- Gd(NO3)(OH)2 in P21: RPBE (remark: it relaxed far from the starting structure) volume per atom 11.8 A^3/atom; vs experiment: volume = 10.11 Å³/atom (296 K, diffraction)
- nickelphosphide (Ni3P): RPBE volume per atom 11.2 A^3/atom; vs experiment: volume = 10.98 Å³/atom (diffraction)
- ferruccite (NaBF4): r²SCAN volume per atom 11.7 A^3/atom; vs experiment: volume = 12.11 Å³/atom (diffraction)
- CrC6O6 in Pnma: BEEF-vdW volume per atom 16.3 A^3/atom; vs experiment: volume = 15.90 Å³/atom (diffraction)
- chalcocyanite (CuSO4): vdW-DF3-opt2 volume per atom 11.4 A^3/atom; vs experiment: volume = 11.30 Å³/atom (diffraction)
- antifluorite Na2Te: PBEsol volume per atom 31.7 A^3/atom; vs experiment: volume = 32.42 Å³/atom (diffraction)
- orthorhombic Mo2C: PBE+D3 volume per atom 12.2 A^3/atom
- Pb2MnO4 in P-421c: optB86b-vdW volume per atom 15.1 A^3/atom; vs experiment: volume = 14.98 Å³/atom (diffraction)